## Ir$_{3}$LaPb$_{2}$ (space group P6/mmm)
r2SCAN+rVV10 results
volume per atom: 21 A^3/atom

## Ba$_{2}$N (space group R$\bar{3}$m)
PET-MAD-S 1.6 (machine-learned potential) results
E$_{form}$: -0.6 eV/atom

## CaCl$_{4}$Mg (space group C2/m), C2/m configuration, 50% heteroatomic pairs
r2SCAN+rVV10 results
theoretical band gap: 5.4 eV

## C$_{2}$NbSi (space group Pm), biaxially strained by +3.6% in the (001) plane, cell otherwise fixed
r2SCAN results
mean density of states in a window of roughly ±0.4 eV centred on E$_{F}$: 0.317 states/eV per atom
strain energy: 41.12 meV/atom
average in-plane stress (tensile positive): 14.40 GPa

## wurtzite GaN (space group P6$_{3}$mc), +2.4% isotropic strain within the (0001) plane
SevenNet-0 (machine-learned potential) results
lowest ω$_{opt}$(Γ) (< 0 if imaginary): 137.3 cm-1

## CSiZr$_{2}$ (space group Pmmn), pressure: 12 GPa
PBE results
theoretical band gap: 0.0 eV

## MgCdTe2 (space group P3m1)
PBE0@PBE results
theoretical smallest direct gap: 2.928 eV

## Na2Cu4S3 (space group C2/m), +2.4% biaxial strain in the (010) plane
SevenNet-0 (machine-learned potential) results
strain energy: 4.087 meV/atom
average in-plane stress (tensile positive): 1.624 GPa

## FeMnNi$_{6}$ (space group P4/mmm)
SevenNet-0 (machine-learned potential) results
Hill shear modulus: 58.67 GPa
Hill Young's modulus E$_{H}$: 157.1 GPa
C$_{11}$: 260.9 GPa
C$_{12}$: 104.5 GPa
C$_{13}$: 131.2 GPa
C$_{33}$: 213.0 GPa

## HfZr3O8 (space group P-4m2), +5.4% shear strain between [110] and [001]
HSE06@PBE results
theoretical smallest direct gap: 6.213 eV

## GeSiS4 (space group I-4), +2% biaxial strain in the (001) plane
SevenNet-l3i5 (machine-learned potential) results
strain energy: 1.046 meV/atom
average in-plane stress (tensile positive): 0.333 GPa

## Al$_{2}$CoRu (space group I4/mmm)
MACE-MPA-0 (machine-learned potential) results
volume per atom: 13 A^3/atom

## GeO$_{2}$TeTi (space group I4mm)
MACE-MPA-0 (machine-learned potential) results
remark: doubtful: it relaxed to a cell whose proportions differ from the given one's by over 8%
lowest ω$_{opt}$(Γ) (< 0 if imaginary): 48.95 cm-1

## Al$_{2}$O$_{6}$SrTi (space group R32), pressure: 1.5 GPa
vdW-DF results
harmonic mean of the directional hole effective masses: 1.402 m0

## Sb (space group Im$\bar{3}$m)
PET-OMAD-S (machine-learned potential) results
remark: doubtful: it includes the strain energy of another functional's geometry
ΔE relative to R$\bar{3}$m: 157.9 meV/atom

## skutterudite CoP$_{3}$
PW91 results
remark: doubtful
mean density of states in a window of roughly ±0.4 eV centred on E$_{F}$: 0.049 states/eV per atom

## S$_{5}$SeZn$_{6}$ (space group P3m1)
HSE06@PBE results
theoretical smallest direct gap: 2.758 eV

## BiCl$_{4}$Cu (space group C2/m)
PET-OMat-S+D3(BJ) (machine-learned potential) results
E$_{form}$: -0.9 eV/atom

## KMgP (space group P4/nmm)
PBEsol+D3(BJ) results
volume per atom: 23 A^3/atom

## Ga$_{2}$O$_{3}$ (space group Ia$\bar{3}$)
PBEsol results
harmonic mean of the directional hole effective masses: 1.820 m0

## Ba3AlPO7 (space group P63mc)
r2SCAN results
E$_{form}$: -3.1 eV/atom

## Na2NbOsO6 (space group R-3)
PBE results
remark: doubtful: it includes the strain energy of another functional's geometry
E$_{form}$: -1.8 eV/atom

## Ir$_{5}$PtW$_{6}$ (space group Pmm2), pressure: 10 GPa
PET-OMat-S (machine-learned potential) results
volume per atom: 15 A^3/atom

## C15 ZrV2 (space group Fd-3m)
PBE results
density: 6.455 g/cc
mean nearest-neighbour distance: 2.749 Å
unit cell dimension a: 7.352 Å
Zr-site bond length averaged over the 16 nearest neighbours: 3.082 Å
measured: density 6.4 g/cm³, a = 7.419 Å (diffraction)

## ordered In$_{2}$S$_{1.5}$Te$_{1.5}$ (space group C2/m), +1% isotropic strain within the (100) plane
r2SCAN+rVV10 results
theoretical band gap: 0.0 eV

## GdYGe2 (space group Amm2)
PBEsol results
volume per atom: 22 A^3/atom

## ordered Mo$_{0.5}$W$_{0.5}$Te$_{2}$, nanosheet, under an in-plane biaxial strain of +1.5%
optB88-vdW results
electron affinity (EA): 3.5 eV

## Sc2PCl3 (space group P4/mmm), +3% uniaxial strain along [110]
revPBE results
mean density of states in a window of roughly ±0.2 eV centred on E$_{F}$: 0.357 states/eV per atom
strain energy: 5.859 meV/atom
uniaxial stress (+ tensile, − compressive): 2.680 GPa

## ordered W$_{0.625}$Mo$_{0.375}$ (space group P2)
r2SCAN results
mean density of states in a window of roughly ±0.2 eV centred on E$_{F}$: 0.448 states/eV per atom

## ordered In$_{0.5}$Ga$_{0.5}$As (space group P3m1), +3% isotropic strain within the (11$\bar{2}$0) plane
PET-MAD-S 1.6 (machine-learned potential) results
strain energy: 16.91 meV/atom
average in-plane stress (tensile positive): 3.420 GPa

## Mg$_{3}$PbS$_{4}$ (space group R3m)
PBE results
electron effective mass: 0.78 m0

## AlAs$_{6}$GaSc$_{4}$ (space group P3m1)
MACE-MPA-0 (machine-learned potential) results
lowest ω$_{opt}$(Γ) (< 0 if imaginary): 24.57 cm-1